r²SCAN+D3(BJ)+SOC run on Y3Ag2Al7 (R-3m) finished: formation energy per atom = -0.52 eV/atom
HISS run on FePd2Cu (I4/mmm), (100) surface, 9.7 Å film (remark: doubtful: the cells may be in different spin or electronic states, so their differences needn't come from the stated change) finished: DOS within ~0.2 eV of EF = 0.200 states/eV per atom, spin polarization near the Fermi level = -15.76 %, maximum atom-resolved spin moment = 3.663 Bohr magnetons
rVV10 run on monoclinic Zr3Ti2S10 (C2/m, #12), freestanding sheet, 1-layer-thick film finished: ionization potential (IP) = 6.35 eV
DFT (PBEsol) run on tetragonal CaNi8 (I4/mmm, #139), neutral hydrogen in an interstitial position, 27-atom simulation cell finished: DOS within ~0.4 eV of EF = 1.501 states/eV per atom, spin polarization near the Fermi level = -51.54 %, total spin moment ms of the cell = 10.41 Bohr magnetons, maximum atom-resolved spin moment = 0.541 Bohr magnetons
optPBE-vdW run on hexagonal HfTa2AlC2 (P6_3/mmc, #194) finished: DOS within ~0.4 eV of EF = 0.287 states/eV per atom
r²SCAN+rVV10 run on monoclinic Mn2CoO6 (C2/m, #12) (remark: not the ground state) finished: maximum atom-resolved spin moment = 2.686 Bohr magnetons
optPBE-vdW run on hexagonal Nb4ZnSnC2 (P-6m2, #187) finished: DOS within ~0.4 eV of EF = 0.508 states/eV per atom
DFT (r2SCAN) run on monoclinic Ba3LaO4(010) surface (C2/m, #12), d_slab = 7.5 Å finished: surface energy σ = 0.73 J/m²
hybrid DFT (HSE06) run on orthorhombic beryllium silicon nitride (Pna2_1, #33), sulfur at the nitrogen position (site 2 of 2), 1 out of 32 finished: computed width of the largest electronic gap close to EF = 3.815 eV, computed gap between the highest occupied and lowest unoccupied levels = 2.057 eV, total spin moment ms of the cell = 1 Bohr magnetons, maximum atom-resolved spin moment = 0.100 Bohr magnetons
DFT (r2SCAN) run on orthorhombic Nb8Mo6IrRu (Fmmm, #69) finished: formation energy per atom = -0.25 eV/atom
r²SCAN+D3(BJ) run on NbReS4 (P-1), sheet, 2 layers finished: computed energy band gap = 0.00 eV; vs observed: NbReS4 (alloy, P-6m2): optical gap 1.03 eV (1 layer, FTIR absorption onset)
DFT (PBEsol) run on LaRu2B2 (Fddd) (remark: without LO-TO splitting) finished: maximum zone-center phonon frequency (no LO-TO splitting) = 744 cm^-1
B1WC run on orthorhombic Mg3HgSe4 (Pmn2_1, #31), bismuth at the mercury position, 1 out of 4 finished: computed width of the largest electronic gap close to EF = 1.477 eV, computed gap between the highest occupied and lowest unoccupied levels = 0.729 eV, total spin moment ms of the cell = 1 Bohr magnetons, maximum atom-resolved spin moment = 0.334 Bohr magnetons
DFT (LDA) run on cubic TbTl3 (Pm-3m, #221) (remark: not the ground state) finished: DOS within ~0.4 eV of EF = 2.429 states/eV per atom, spin polarization near the Fermi level = -80.49 %, maximum atom-resolved spin moment = 5.755 Bohr magnetons
DFT (r2SCAN) run on hexagonal Ti4AlCN2 (P6_3/mmc, #194) finished: DOS within ~0.4 eV of EF = 0.393 states/eV per atom
mBEEF run on V3AsN (Cmcm), O substituting for N, 1 in 6 (remark: doubtful: it includes the strain energy of another functional's geometry) finished: substitutional energy = -0.98 eV
r²SCAN+rVV10 run on tetragonal Rb2CrF5 (P4/mmm, #123), oxygen at the fluorine position (2-fold site), 1 out of 20 finished: total spin moment ms of the cell = 1 Bohr magnetons, maximum atom-resolved spin moment = 2.518 Bohr magnetons
hybrid DFT (HSE06) run on MgZr2Pt, (110) film, about 12 Å thick, with Ca for the outermost Mg finished: workfunction = 3.23 eV
DFT (r2SCAN) run on Nb4MoW3B4 (Cm) finished: density ρ = 11.38 g/cc, mean nearest-neighbour distance = 2.260 Å, cell parameter a = 6.518 Å, lattice parameter b = 6.354 Å, lattice parameter c = 7.659 Å, β angle of the conventional unit cell = 102.2 deg
OFR2 run on monoclinic CeNiAl3Si (Cm, #8) (remark: doubtful: it includes the strain energy of another functional's geometry) finished: formation energy per atom = -0.53 eV/atom
DFT (PBEsol) run on orthorhombic HfZr5C2P2 (Amm2, #38) finished: formation energy per atom = -1.15 eV/atom
DFT (LDA) run on tetragonal Zr2Sn (I4/mmm, #139), neutral interstitial zirconium, supercell size: 27 atoms, chemical potential limit: Sn-rich (remark: doubtful: it includes the strain energy of another functional's geometry) finished: E_form = 4.27 eV
HSE12 run on trigonal Mg3H4Si2O9 (P31m, #157), freestanding sheet, layer count 2 (remark: doubtful) finished: electron affinity (EA) = 0.56 eV
optB88-vdW run on tetragonal Sc3RhGa2(110) surface (P4/mmm, #123), d_slab = 7.0 Å finished: workfunction = 3.64 eV